PBEsol predicts that Pd substituting for Ni (site 1 of 3) in Fe4PtNi3 (P4/mmm) (1 in 12) has a density of states within about 0.4 eV of the Fermi level of 0.826 states/eV per atom, a spin polarisation near the Fermi level of -26.18 %, a net spin moment of the cell of 51.52 μB and a largest spin moment on one atom of 2.727 μB.

PET-OMAD-S (machine-learned potential) predicts that Cu4Zr2TeS5 (Cm, no. 8) has a bulk modulus of 60 GPa.

HSE12s gives a neutral C vacancy (next to 6 W) in TaWC (P-3m1) (48-atom cell) a density of states within about 0.4 eV of the Fermi level of 0.285 states/eV per atom.

r²SCAN predicts that a neutral magnesium antisite on the scandium site (14-fold site) in MgSc3Au2 (P4/mmm, no. 123) (54-atom supercell, referenced to the pure elements) has a defect formation energy of 0.31 eV.

HSE06 gives a neutral selenium-site vacancy (site 1 of 4) in a sheet of Hf3TaSe8 (36-atom supercell, referenced to the pure elements) (remark: doubtful: it includes the strain energy of another functional's geometry) a defect formation energy of 2.68 eV.

HSE06 predicts that HfZrSi2C4 (P3m1, no. 156) has a median energy of the optical transitions of 4.823 eV.

PET-OMat-S (machine-learned potential) predicts that a neutral indium antisite on the tellurium site in Y10In3Te3 (P-62m, no. 189) (32-atom supercell, referenced to the pure elements) has a defect formation energy of 1.42 eV.

vdW-DF3-opt2 gives Cl substituting for Se in Al4C2SSe (I-4) (1 in 8) a calculated widest gap near the Fermi level of 1.451 eV and a calculated gap between filled and empty levels of 0.000 eV.

r²SCAN predicts that Si substituting for Ga in Sc2ZrGa2 (P4/mbm) (1 in 12) has a lattice constant a of 7.599 Å, a lattice constant c of 3.452 Å, a mean distance from the doped site to its 11 nearest neighbours of 2.956 Å and a change in volume per atom of -0.516 %.

HISS predicts that LiTbSe2 (11-20) (R-3m, no. 166) (4.0 Å thick) has an ionization potential of 6.29 eV.

r²SCAN gives a neutral calcium-site vacancy (14-fold site) in Ca5InSi2 (Fmmm, no. 69) (32-atom supercell, referenced to the pure elements) a defect formation energy of 1.95 eV.

PBEsol gives W substituting for Ta in Ta4CuGa (P4/mcc) (1 in 16) a substitution energy of 0.52 eV.

r²SCAN+D3(BJ)-ATM gives an antimony dopant on a tellurium site (site 4 of 5) in Pt5S2Se3Te5 (P3m1, no. 156) (1 out of 15) a substitution energy of -0.07 eV.

PBEsol gives SnSe3 (1 0 0) (P21/m, no. 11) (11.1 Å thick) an electron affinity of 4.47 eV.

HSE06 gives Cr substituting for V in VZn7 (Fm-3m) (1 in 4) (remark: doubtful: it includes the strain energy of another functional's geometry) a substitution energy of 0.24 eV.

BLYP predicts that L21 ScPt2In (1 1 0) (9.2 Å thick) has a work function of 3.46 eV.

PBEsol gives ZrMoN2 (Pnma) a bulk modulus of 304 GPa.

HSE06 gives beta-ZrSi (Cmcm, no. 63) a density of states within about 0.4 eV of the Fermi level of 0.265 states/eV per atom.

r²SCAN predicts that Al3As2Sb (1 0 0) (Pmn21, no. 31) (12.4 Å thick) has an electron affinity of 4.15 eV.

TPSSh predicts that a chromium dopant on a lithium site (site 1 of 2) in hexagonal LiO (1 out of 36) (remark: doubtful: the run may have ended in a false, metastable or unconverged electronic or spin state) has a calculated widest gap near the Fermi level of 0.642 eV and a calculated gap between filled and empty levels of 0.000 eV. When undoped LiO (P63/mmc) is measured, the optical gap is 3.0 eV (powder, 295 K, UV/Vis diffuse reflectance).

r²SCAN predicts that the (111) surface of Zr2Ir6B (Fm-3m) (4.6 Å film) has a density of states within about 0.2 eV of the Fermi level of 0.659 states/eV per atom.

r²SCAN gives Cl substituting for P (next to 4 Sc, 4 Ti and 1 Zr) in ScZrTi2P2 (I4mm) (1 in 10) a density of states within about 0.4 eV of the Fermi level of 0.615 states/eV per atom.

DD-r²SCANH gives an antimony dopant on a selenium site in BaYAgSSe2 (Cmcm, no. 63) (1 out of 12) (remark: doubtful) a calculated widest gap near the Fermi level of 0.872 eV, a net spin moment of the cell of 1 μB and a largest spin moment on one atom of 0.308 μB.

r²SCAN gives SrAuZn2Sn (I4mm) a density of states within about 0.4 eV of the Fermi level of 0.346 states/eV per atom.

PBEsol gives a magnesium dopant on a hafnium site in m-HfO2 (x_Mg = 12.5%) a net spin moment of the cell of 2 μB and a largest spin moment on one atom of 0.433 μB.

HSE06 gives V3S4 (P63/m) (remark: doubtful: it includes the strain energy of another functional's geometry) an energy of formation of -1.16 eV per atom.

PBEsol predicts that the (001) surface of CrPd2Au6 (C2/m) (12.1 Å film) (remark: not the ground state) has a work function of 5.20 eV.

PBEsol predicts that Mn2FePdCo2 (P4mm, no. 99) has a density of states within about 0.4 eV of the Fermi level of 0.893 states/eV per atom, a spin polarisation near the Fermi level of 5.94 % and a largest spin moment on one atom of 3.367 μB.

PET-MAD-S 1.6 (machine-learned potential) predicts that In4SbTe3 (I4/mmm, no. 139) has a volume of 29.6 Å³ per atom.

PET-OMat-S (machine-learned potential) predicts that BaNiGa2 (P21/m, no. 11) has a volume of 22.5 Å³ per atom.

BEEF-vdW gives Ta2Nb (I4/mmm, no. 139) a density of states within about 0.4 eV of the Fermi level of 1.378 states/eV per atom.

HSE06 predicts that a sheet of MnRhCl6 (C2) (1 layer) has a largest spin moment on one atom of 3.756 μB.